DFT results

The (100) surface of rutile TiO2 in P42/mnm (11.5 Å film) was studied in DFT-PBEsol, where its electron affinity χ equals 5.59 eV. As measured, TiO2 (rutile, P42/mnm) has an electron affinity of 4 eV.
The (010) surface of BiSbSeTe₂ in Cm (film thickness 8.5 Å) was studied in DFT-PBEsol, where its electron affinity χ equals 4.30 eV.
Within hybrid DFT (HSE06), a 2D sheet of GeSb₂Se₂Te₂ in R3m (1 monolayer) (remark: doubtful) is found to have an electron affinity χ of 5.06 eV.
The (110) surface of ordered PbTe₀.₂₅S₀.₂₅Se₀.₅ in P4mm (film thickness 12.3 Å) was studied in DFT-PBEsol, where its electron affinity χ equals 3.74 eV.
The (100) surface of CdBiS₂Br in C2/m (film thickness 13.2 Å) was studied in HSE03, where its electron affinity χ equals 4.17 eV.
The (010) surface of orthorhombic MgGeN2 in Pna21 (6.6 Å film) was studied in DFT-PBE, where its electron affinity χ equals 3.36 eV.
Within DFT-PBE, the (101) surface of bismuth oxytelluride in I4/mmm (film thickness 11.5 Å) is found to have an electron affinity χ of 3.39 eV.
Within HSE06@PBE, the (010) surface of Ga2S2Se in Cc (6.6 Å film) is found to have an electron affinity χ of 3.57 eV.
Within DFT-PBE, the (112̄0) surface of nitrate of potash-III (film thickness 8.3 Å) is found to have an electron affinity χ of 3.02 eV.
The (101̄0) surface of Na₂LiGa₃S₃Se₃ in P31m (film thickness 5.6 Å) was studied in PBE+D3(BJ) (remark: doubtful: the cells may differ in a second way, such as a distortion that only some of them made, so their differences needn't come from the stated change), where its electron affinity χ equals 3.25 eV.
The (110) surface of muriate of potash (film thickness 11.3 Å) was studied in DFT-PBE, where its electron affinity χ equals 1.48 eV. Experiment gives KCl (Fm-3m) an electron affinity of 0.413 eV.
The (112̄0) surface of zinc silicon nitride in R3m (film thickness 7.6 Å) was studied in HSE06@PBE, where its electron affinity χ equals 3.82 eV.
The (100) surface of YScInN₃ in C2/m (film thickness 9.8 Å) was studied in DFT (r2SCAN), where its electron affinity χ equals 2.18 eV.
The (112̄0) surface of ordered ZnSe₀.₅Te₀.₅ in R3m (film thickness 8.3 Å) was studied in DFT-PBEsol, where its electron affinity χ equals 3.67 eV.
The (110) surface of PbSn₄Se₅ in I4/mmm (film thickness 12.0 Å) was studied in DFT (r2SCAN), where its electron affinity χ equals 3.41 eV.
Within TPSS, the (100) surface of Ge2Si in Pmn21 (4.0 Å film, hydrogen-capped) is found to have an electron affinity χ of 2.84 eV.
A (110) slab of YScN₂ (approx. thickness: 10 Å, orientation: {100} (parent cubic basis)) was studied in DFT-PBE, where its electron affinity χ equals 3.00 eV.
The (111) surface of red copper oxide in Pn3̄m (film thickness 9.8 Å) was studied in hybrid DFT (HSE06), where its electron affinity χ equals 3.56 eV. Experiment gives Cu2O (cuprite, Pn-3m) an electron affinity of 3.2 eV.
A (010) film of SnSiO4 (about 9 Å thick ({100} on the underlying tetragonal axes)) was studied in PW91, where its electron affinity χ equals 5.83 eV.
The (112̄0) surface of ordered Mg₀.₅Cd₀.₅S₀.₅Se₀.₅ in P3m1 (film thickness 12.5 Å) was studied in HSE06@PBE, where its electron affinity χ equals 3.78 eV.
The (010) surface of Bi2Sb2Se3Te3 in Cm (8.4 Å film) was studied in DFT (LDA), where its electron affinity χ equals 4.36 eV.
Within HSE06@PBE, the (100) surface of KAuS in Cmcm (film thickness 9.4 Å) is found to have an electron affinity χ of 2.03 eV.
The (11-20) surface of GaIn3As4 in R3m (10.8 Å film) was studied in HSE06+D3(BJ)-ATM, where its electron affinity χ equals 4.05 eV.
A 2D sheet of BiSb₃Se₂S₂Te₂ was studied in DFT-PBEsol, where its electron affinity χ equals 4.91 eV.
Within PW91, the (010) surface of BaSbBr in Fdd2 (film thickness 5.1 Å) is found to have an electron affinity χ of 2.68 eV.
The (010) surface of SrSiN₂ in P2₁/c (film thickness 3.6 Å) was studied in DFT-PBEsol, where its electron affinity χ equals 1.72 eV.
Within DFT-PBE, the (110) surface of silicon(IV) oxide in I4̄ (film thickness 18.8 Å) is found to have an electron affinity χ of 4.36 eV. In experiments on SiO2 (phase not stated), the electron affinity is 0.9 eV.
Within DFT-PBE, the (001) surface of cadmium metastannate in Pnma (film thickness 11.0 Å) is found to have an electron affinity χ of 5.89 eV.
A sheet of BN in Fmm2 (5 layers) was studied in rev-vdW-DF2, where its electron affinity χ equals 1.76 eV. When BN (cubic, F-43m) is measured, the electron affinity is -0.3 eV.
Within PBEsol+U, the (100) surface of TiSnO₄ in Pmn2₁ (film thickness 7.7 Å) is found to have an electron affinity χ of 4.55 eV.
The (11-20) surface of MgZnO2 in R3m (6.5 Å film) was studied in WC, where its electron affinity χ equals 3.69 eV.
Within DFT-PBEsol, the (110) surface of chalcopyrite cadmium germanium diarsenide (film thickness 6.3 Å) is found to have an electron affinity χ of 4.78 eV.